{"formula": "Co4NiSi10", "sg": "Immm", "case": "-1.6% biaxial strain in the (001) plane", "xc": "LDA", "density of states within about 0.4 eV of the Fermi level [states/eV per atom]": 0.289}
{"formula": "W2MoS6", "case": "two-dimensional structure, in-plane εxx = εyy = -0.5%", "xc": "rVV10", "electron affinity [eV]": 3.96}
{"formula": "Nb4CrN5", "sg": "C2/m", "xc": "HSE06", "calculated band gap [eV]": 0.00}
{"formula": "InAlO3", "sg": "R32", "case": "under biaxial strain of +1.6% in the (11-20) plane, other dimensions fixed", "xc": "PBEsol", "calculated band gap [eV]": 2.24}
{"formula": "MnRu3B2C2", "sg": "P-6m2", "xc": "LDA", "energy of formation [eV/atom]": 0.18}
{"formula": "SrTiO3", "sg": "R3m", "xc": "WC", "calculated smallest direct gap [eV]": 2.667, "experimental value": "SrTiO3 (cubic perovskite, Pm-3m): smallest direct gap = 3.75 eV (Γ-Γ)"}
{"formula": "cuprite Cu2O", "xc": "PBE", "lowest optical phonon at the zone centre (negative if imaginary) [cm⁻¹]": 68.85}
{"formula": "ordered Mg0.5Zn0.5O", "sg": "P3m1", "xc": "mBJ", "mean electron mass [m_e]": 0.43}
{"formula": "InBN2", "sg": "R3", "xc": "PBE+D3(BJ)", "volume [Å³/atom]": 12.4}
{"formula": "zinc blende AlN", "case": "uniaxially strained by -0.75% along [111]", "xc": "PBE", "lattice constant a [Å]": 4.395, "density [g/cm³]": 3.207, "mean distance to the nearest neighbour [Å]": 1.898, "shortest distance from Al to its first shell of neighbours [Å]": 1.898, "longest distance from Al to its first shell of neighbours [Å]": 1.905, "mean transverse strain [%]": 0.111, "experimental value": "unstrained AlN (2H, P63mc): density = 3.26 g/cm³; unstrained AlN (zincblende, F-43m): a = 4.38 Å"}
{"formula": "cubic Na2WO4", "xc": "HSE06@PBE", "calculated smallest direct gap [eV]": 6.531}
{"formula": "W2MoGe3Si3", "sg": "Cm", "case": "uniaxially strained by -1.5% along [001]", "xc": "PBEsol", "density of states within about 0.2 eV of the Fermi level [states/eV per atom]": 0.149, "energy relative to the unstrained cell [meV/atom]": 4.569, "uniaxial stress, positive in tension [GPa]": -6.906}
{"formula": "L12 AgAu3", "sg": "Pm-3m", "xc": "PBE", "density of states within about 0.2 eV of the Fermi level [states/eV per atom]": 0.261, "mean Fermi velocity [10⁵ m/s]": 10.13}
{"formula": "Ca2SbNbTe6", "sg": "P-3m1", "xc": "PET-OMat-S (machine-learned potential)", "lowest optical phonon at the zone centre (negative if imaginary) [cm⁻¹]": -106.2}
{"formula": "TaMnZnAl9", "sg": "P-6m2", "xc": "SevenNet-0 (machine-learned potential)", "lowest optical phonon at the zone centre (negative if imaginary) [cm⁻¹]": -53.18}
{"formula": "CuBS2", "sg": "I-42d", "xc": "PBE", "density [g/cm³]": 4.003, "mean distance to the nearest neighbour [Å]": 2.039, "lattice constant a [Å]": 5.031, "lattice constant c [Å]": 9.077, "mean distance from the Cu site to its 4 nearest neighbours [Å]": 2.288, "experimental value": "a = 5.044, c = 8.947 Å (powder X-ray diffraction)"}
{"formula": "TlGaSe2", "sg": "I222", "case": "uniaxially strained by +3% along [010]", "xc": "HSE06@PBE", "calculated smallest direct gap [eV]": 1.092}
{"formula": "WMoCuAl5", "sg": "P4/mmm", "case": "under biaxial strain of +3% in the (110) plane, other dimensions fixed", "xc": "PBE", "mean distance to the nearest neighbour [Å]": 2.672, "shortest distance from W to its first shell of neighbours [Å]": 2.672, "longest distance from W to its first shell of neighbours [Å]": 2.787}
{"formula": "quartz-type GeO2", "xc": "HSE06", "calculated band gap [eV]": 5.51, "experimental value": "band gap = 6.6 eV (hexagonal, quartz type)"}
{"formula": "TiNbO4", "sg": "Cmmm", "xc": "PBEsol", "density [g/cm³]": 5.145, "mean distance to the nearest neighbour [Å]": 1.982, "lattice constant a [Å]": 6.621, "lattice constant b [Å]": 6.756, "lattice constant c [Å]": 2.955, "mean distance from the Nb site to its 6 nearest neighbours [Å]": 2.022}
{"formula": "SnZn3O4", "sg": "P3m1", "xc": "MACE-MPA-0 (machine-learned potential)", "volume [Å³/atom]": 13.8}
{"formula": "Te2As2S", "sg": "C2/m", "case": "(100)-plane biaxial strain: -1.2%", "xc": "PBE+D3(BJ)", "energy relative to the unstrained cell [meV/atom]": 2.557, "mean in-plane stress, positive in tension [GPa]": -1.280}
{"formula": "AuIn4", "sg": "C2/m", "case": "uniaxially strained by +1.6% along [010]", "xc": "PBEsol", "longest distance from Au to its first shell of neighbours [Å]": 2.804, "mean transverse strain [%]": -0.601}
{"formula": "TiPb2S4Se2", "sg": "P-3m1", "xc": "PBE+D3(BJ)", "volume [Å³/atom]": 22.4}
{"formula": "Au3AsS3", "sg": "R3c", "xc": "SevenNet-0 (machine-learned potential)", "elastic constant C11 [GPa]": 20.40, "elastic constant C12 [GPa]": 9.50, "elastic constant C13 [GPa]": 11.30, "elastic constant C33 [GPa]": 7.06, "elastic constant C44 [GPa]": 3.20}
{"formula": "W3MoSe2Te6", "sg": "Pm", "case": "-1.5% biaxial strain in the (001) plane", "xc": "r2SCAN+D3(BJ)", "longest distance from Te to its first shell of neighbours [Å]": 2.791, "strain normal to the (001) plane [%]": 1.475}
{"formula": "Bi2SSeTe", "case": "two-dimensional structure, in-plane εxx = εyy = -1.5%", "xc": "PBEsol", "remark": "without LO-TO splitting", "top optical phonon [cm-1]": 239}
{"formula": "YGdO3", "sg": "P3m1", "case": "+1% uniaxial strain along [1-100]", "xc": "PBEsol", "largest spin moment on one atom [μB]": 6.774, "energy relative to the unstrained cell [meV/atom]": 0.436, "uniaxial stress, positive in tension [GPa]": 0.788}
{"formula": "wurtzite AlP", "sg": "P63mc", "case": "+2% biaxial strain in the (0001) plane, other dimensions held", "xc": "r²SCAN", "lowest optical phonon at the zone centre (negative if imaginary) [cm⁻¹]": 117.8}
{"formula": "WSSe", "sg": "P-3m1", "case": "+3% biaxial strain in the (0001) plane", "xc": "HSE06@PBE", "calculated band gap [eV]": 1.08, "experimental value": "WSSe (P3m1): optical gap = 1.84 eV (film, 1 layer, photoluminescence band centre)"}
{"formula": "RhGe", "sg": "Pm-3m", "case": "[110], [001] shear strain component = +2.25%", "xc": "SCAN", "calculated band gap [eV]": 0.00, "experimental value": "unstrained RhGe (P213): band gap = 0 eV (metallic, no gap)"}
{"formula": "B2 NbRu", "sg": "Pm-3m", "xc": "r2SCAN+SOC", "volume [Å³/atom]": 15.8, "experimental value": "volume = 16.14 Å³/atom (diffraction)"}